Simulation summary

At the rSCAN level, MgZr2C in R3m (on the lattice of MgTi2C) shows a density of states within about 0.2 eV of the Fermi energy of 0.688 states/eV per atom and a mean Fermi velocity ⟨v$_F$⟩ of 2.907 10⁵ m/s.
Experiment gives SrHfO3 (Pnma) a band gap of 6.1 eV (film, spectroscopic ellipsometry). According to TPSSh, strontium hafnate (SrHfO$_3$) in Cmcm, #63 (-2% biaxial strain in the (001) plane) has a calculated minimum direct band gap of 4.832 eV.
According to r2SCAN, ordered K0.25Rb0.75ClF in Amm2 has an average volume per atom of 24 Å³/atom.
Measurements on unstrained MgTe (β, wurtzite, P63mc) find a static permittivity of 6.1. At the AM05 level, B8 magnesium telluride (+1.5% biaxial strain in the (0001) plane, other dimensions held) shows an ε(0) of 21.
At the PET-MAD-S 1.6 (machine-learned potential) level, BaSr$_3$Cl$_8$ in Pm$\bar{3}$m, #221 shows a formation enthalpy of -2.9 eV per atom.
At the HSE06 level, NiAg$_2$Sn$_2$ in P$\bar{6}$m2, #187 shows a K$_0$ of 91 GPa.
At the LDA level, RbCl$_2$F in P4/mmm, #123 (+0.5% uniaxial strain along [100]) shows a strain energy E$_s$ of -0.027 meV atom⁻¹ and an axial stress under uniaxial loading (tensile positive) of 0.131 GPa.
According to SCAN+rVV10, LaAgCdSb$_2$ in P3m1, #156 (+1.5% shear strain between [11-20] and [1-100]) has a calculated minimum direct band gap of 0.575 eV.
In experiments on unstrained ZnGeP2 (I-42d), the volume is 20.05 Å³/atom (diffraction). At the PBEsol level, chalcopyrite ZnGeP2 in I-42d (-0.5% biaxial strain in the (110) plane) shows an average volume per atom of 20 Å³/atom.
According to WC, L12 PtNi$_3$ (+1.5% biaxial strain in the (001) plane, other dimensions held) has a calculated VBM–CBM gap of 0.0 eV.
According to r2SCAN, YHfIr$_2$ in P4/mmm, #123 has a basal-plane resistivity due to electron-phonon scattering at 300 K of 25.83 μΩ·cm, a ρ$_c$ (phonon-limited, 300 K) of 18.46 μΩ·cm, an electron-phonon mass enhancement parameter λ of 0.430 and a mean free path of electrons at 300 K of 9.048 nm.
At the MS2 level, Y$_3$Ga in P4/mmm, #123 shows a calculated VBM–CBM gap of 0.0 eV.
At the PBEsol level, Ga$_5$P$_3$As$_2$ in Cm, #8 (at 1 GPa) (remark: without LO-TO splitting) shows a highest optical phonon frequency at Γ of 373 cm-1.
According to PBEsol, Ti$_4$Ga$_3$ in P6/mmm, #191 has an average volume per atom of 15 Å³/atom.
According to r2SCAN, Ni$_4$GeSi in P4mm, #99 has a calculated VBM–CBM gap of 0.0 eV.
At the r2SCAN+rVV10 level, InGeS in R$\bar{3}$m, #166 shows an average volume per atom of 25 Å³/atom.
When Sc2O3 (Ia-3) is measured, the band gap is 5.7 eV. According to r2SCAN, scandia (Sc$_2$O$_3$) in R$\bar{3}$, #148 has a calculated VBM–CBM gap of 4.7 eV.
At the BEEF-vdW level, SrGaSb in P3m1, #156 shows a hole effective mass m$_h$* harmonically averaged over directions of 0.258 m₀, a shear modulus (VRH average) of 16.22 GPa, a Young's modulus (Voigt–Reuss–Hill average) of 41.69 GPa, a single-crystal elastic constant C11 of 57.31 GPa and a single-crystal elastic constant C12 of 20.35 GPa.
According to LDA, MgNbGa$_2$ in P4/mmm, #123 has a lowest optical phonon frequency at Γ (imaginary shown as negative) of 145.9 cm-1.
According to PBEsol, Zr$_3$AuZn$_2$ in P4mm, #99 has a lowest optical phonon frequency at Γ (imaginary shown as negative) of 73.54 cm-1, a basal-plane resistivity due to electron-phonon scattering at 300 K of 40.35 μΩ·cm, a ρ$_c$ (phonon-limited, 300 K) of 123.5 μΩ·cm, an electron-phonon mass enhancement parameter λ of 0.334 and a mean free path of electrons at 300 K of 4.901 nm.
According to HISS, Ca$_2$AuSn in P4/mmm, #123 (remark: doubtful) has a mean Fermi velocity ⟨v$_F$⟩ of 7.388 10⁵ m/s.
At the MACE-MPA-0 (machine-learned potential) level, Cs$_2$CdSeS in Ima2, #46 shows an average volume per atom of 38 Å³/atom.
At the MS-PBEl level, YTeH in P$\bar{6}$m2, #187 shows a hole effective mass m$_h$* harmonically averaged over directions of 0.209 m₀.
At the MACE-MPA-0 (machine-learned potential) level, Rb$_3$NbO$_4$ in I4/mmm, #139 shows a shear modulus (VRH average) of 31.31 GPa, a Young's modulus (Voigt–Reuss–Hill average) of 81.24 GPa, a single-crystal elastic constant C11 of 125.5 GPa, a single-crystal elastic constant C12 of 54.08 GPa, a single-crystal elastic constant C13 of 42.65 GPa and a single-crystal elastic constant C33 of 85.86 GPa.